- nickel: DFT-PBE average volume per atom 11 Å³/atom; vs experiment: volume 10.94 Å³/atom (diffraction)
- ZrP2 (space group Pnma): MACE-MPA-0 (machine-learned potential) average volume per atom 16 Å³/atom; vs experiment: volume 16.69 Å³/atom (diffraction)
- bismuth tantalate (space group I-4m2), at 5 gigapascals: RPBE average volume per atom 16 Å³/atom; vs experiment: BiTaO4 (Pnna) at ambient pressure: volume 13.72 Å³/atom (diffraction)
- VMoN<sub>2</sub> (space group Pmm2): DFT-PBE average volume per atom 9 Å³/atom
- TiHfCN (space group P4/mmm), +1.6% uniaxial deformation along [001]: DFT-PBE average volume per atom 11 Å³/atom
- Pt<sub>3</sub>LiPd (space group Cm): PET-OMat-S (machine-learned potential) average volume per atom 15 Å³/atom
- MgZnSiO<sub>4</sub> (space group Imma), -1.2% uniaxial deformation along [001]: SevenNet-0 (machine-learned potential) average volume per atom 10 Å³/atom
- Ti2Nb3VN6 (space group P3m1), +3% biaxial strain in the (0001) plane: DFT-PBEsol average volume per atom 10 Å³/atom
- ZrHf2S4Se2 (space group P3m1): PET-OMat-S+D3(BJ) (machine-learned potential) average volume per atom 22 Å³/atom
- TbRhSi3 (space group I4mm), +1.5% biaxial strain in the (001) plane: DFT-PBE average volume per atom 17 Å³/atom
- cubic aluminium fluoride: DFT-PBE average volume per atom 12 Å³/atom; vs experiment: AlF3 (R-3c): volume 10.90 Å³/atom (diffraction)
- galena (PbS) (space group Fm-3m), at 8 GPa: DFT-PBE average volume per atom 24 Å³/atom; vs experiment: PbS (Fm-3m) at ambient pressure: volume 26.06 Å³/atom (250 K, diffraction)